Simulation summary

[HSE06] cubic potassium silicofluoride: calculated Eg^dir = 9.73 eV [measured: optical gap = 9.6 eV (powder, 7.3 K, exciton peak in synchrotron VUV luminescence excitation spectrum)]
[r2SCAN, of the electrons alone] AlC2LiN4 in P2/m, no. 10: optical anisotropy Δn = 0.570, index of refraction = 1.889
[time-dependent r2SCAN] FeSi-type rhodium silicide: position of the main maximum of −Im(1/ε) in TD-DFT = 23.9 eV
[r2SCAN+rVV10] KNa2TaS4 in P-421c: enthalpy of formation = -1.39 eV/atom
[at 0 K, PBEsol] NaO5PTi in Cc, no. 9: largest linear electro-optic coefficient at constant strain = 60.79 pm/V, highest clamped EO figure of merit n³r = 645.8 pm/V, maximum clamped n³r/ε (ε along the applied field) = 19.16 pm/V
[a learned potential, harmonic, on a structure that the potential relaxed and DFT didn't] Ir3NiPtY in P-6m2, no. 187, element: Y: lowest Γ-point optical phonon frequency from a machine-learned potential (negative if imaginary) = 33 cm-1, highest zone-centre mode wavenumber from an ML force field neglecting LO/TO splitting = 262 cm-1, lowest cell-doubling zone-boundary phonon frequency (MLIP, imaginary modes shown as negative) = 24 cm-1, largest imaginary phonon frequency from a machine-learning potential (given as negative, 0 if none) = 0 cm-1, highest phonon frequency from a machine-learned interatomic potential = 288 cm-1, average phonon frequency from a machine-learning interatomic potential = 139 cm-1
[r2SCAN+rVV10] Cr2Se4Zn in Fd-3m, no. 227: cell volume per atom = 20.6 Å³ per atom
[r2SCAN+rVV10] Cs2PoBr6 in Fm-3m: mass per unit volume = 4.82 g/cc, energy relative to the most stable decomposition products = -129 meV per atom, cohesive energy per atom = 2.76 eV/atom [measured: density = 4.75 g/cm³ (face-centered cubic)]
[r2SCAN with independent particles and HSE06's gap, at long wavelengths] cesium trifluoride in Cmcm, no. 63: zero-frequency birefringence at the independent-particle level = 0.763, static refractive index in the independent-particle approximation = 1.77
[r2SCAN] lead aluminate in Ama2, no. 40, temperature: 300: four-phonon contribution to the total scattering rate of heat-carrying phonons at 300 K (BTE, r2SCAN) = 22 %, phonon MFP at 50% of cumulative κL at 300 K from the Boltzmann transport equation with r2SCAN = 2.6 nm
[r2SCAN] GePbPt5 in P4/mmm, no. 123: net magnetic moment μ = 0.00 μB/atom
[a calculation of effective masses (r2SCAN on HSE06's structure, without spin-orbit coupling)] La2PbSe4 in I-42d, no. 122: smallest principal effective mass of holes = 1.17 mₑ, largest principal effective mass of holes = 5.88 mₑ, energy separation to the next band at the valence band maximum = 0.17 eV, minimum energy separation to the next conduction band for states near the CBM = 0.39 eV, minimum splitting between the top two valence bands near the VBM = 0.00 eV, abs(Ec↑ − Ec↓) = 0.00 eV
[r2SCAN+rVV10, without spin-orbit coupling] magnesium nickel hydride in I-42m, no. 121: electron band mass = 0.57 mₑ
[r2SCAN] ordered Cs0.5Na0.5Se in R-3m, no. 166: enthalpy of formation = -0.68 eV/atom
[r2SCAN] AsCdScSe in P3m1, no. 156: enthalpy of formation = -1.11 eV/atom
[HSE06] OSiSr3 in Imma, no. 74: calculated band gap = 0.61 eV [measured: OSiSr3 (Pnma): band gap = 0.84 eV (powder, diffuse reflectance)]
[phonons alone in r2SCAN, at 300 K] Ge2H6IrMg6 in I4/mmm, no. 139: r2SCAN electron mean free path at 300 K = 9.7 nm
[r2SCAN] Ba4Pt in Im-3m, no. 229: mass per unit volume = 5.43 g/cc, energy relative to the most stable decomposition products = 174 meV per atom, cohesive energy per atom = 3.06 eV/atom, DOS at EF = 0.55 per eV per atom
[r2SCAN] GaLaZn4 in Cmmm, no. 65: enthalpy of formation = -0.38 eV/atom
[r2SCAN+rVV10] Ag3ITe in Pmmn, no. 59: mass per unit volume = 6.24 g/cc, cohesive energy per atom = 2.76 eV/atom, DOS at EF = 0.01 per eV per atom
[r2SCAN] CeCoPt4Si in P4/mmm, no. 123: largest site-resolved magnetic moment = 1.32 Bohr magnetons, magnetic polarization J = 0.00 T, spin polarization ratio at the Fermi energy (absolute value) = 0.0 %, lowest energy among non-FM spin configurations, referenced to FM = -5.9 meV per magnetic atom
[r2SCAN, static, by perturbation theory] potassium calcium carbonate fluoride in P-6m2, no. 187: static powder d_eff = 1.61 pm/V, maximum static SHG coefficient for parallel polarizations = 2.33 pm/V
[r2SCAN+rVV10] Li2SiO3 in Cmc21: cell volume per atom = 9.6 Å³ per atom [measured: volume = 9.83 Å³/atom (298 K, diffraction)]
[HSE06] La2(N2)(CN2) in R-3m: calculated Eg^dir = 2.39 eV